First-principles data

[r²SCAN, corrected for spin-orbit coupling] Th2Se5 [Pbcn]: calculated minimum direct energy gap = 1.05 eV
[DD-r²SCANH with spin-orbit coupling] yttrium gallium garnet (Y₃Ga₅O₁₂), geometry: r2SCAN: calculated minimum direct energy gap = 6.59 eV; vs experiment: optical gap = 5.5 eV (295 K, absorption onset)
[BEEF-vdW] orthorhombic cesium erbium zinc telluride CsErZnTe₃ [Cmcm] (remark: 4f levels left out): calculated minimum direct energy gap = 1.46 eV; vs experiment: band gap = 2.12 eV (approximate value)
[PBE0] Ca2Fe2O5 [Pnma]: calculated minimum direct energy gap = 4.13 eV
[DFT (PBEsol)] wurtz-stannite Cu₂MgSiS₄: calculated minimum direct energy gap = 1.73 eV; vs experiment: band gap = 3.2 eV (powder, UV/Vis/NIR diffuse reflectance)
[r²SCANh] demicheleite-(Br) (BiSBr) [Pnma], on the r2SCAN+rVV10 structure: calculated minimum direct energy gap = 2.90 eV; vs experiment: BiSBr (Pnma): smallest direct gap = 2.03 eV (film, photothermal deflection spectroscopy)
[r²SCAN+rVV10] Cs2CdGe3Se8 [P212121]: calculated minimum direct energy gap = 1.85 eV; vs experiment: band gap = 2.49 eV (orthorhombic)
[r²SCANh] FePS3 [C2/m]: calculated minimum direct energy gap = 1.90 eV
[r²SCAN+rVV10, corrected for spin-orbit coupling] AgBiP2S6 [P-1]: calculated minimum direct energy gap = 1.26 eV; vs experiment: band gap = 1.7 eV (powder, 295 K, diffuse reflectance)
[r2SCAN meta-GGA] antifluorite K₂O [Fm-3m]: calculated minimum direct energy gap = 2.77 eV
[evGW0] c-Zr₃N₄ [I-43d], geometry: r2SCAN: calculated minimum direct energy gap = 1.50 eV; vs experiment: band gap = 1.6 eV (cubic (c-Zr3N4))
[LC-ωPBE] LiZnN [F-43m], on the r2SCAN structure: calculated minimum direct energy gap = 6.95 eV; vs experiment: band gap = 1.91 eV (at an unstated temperature)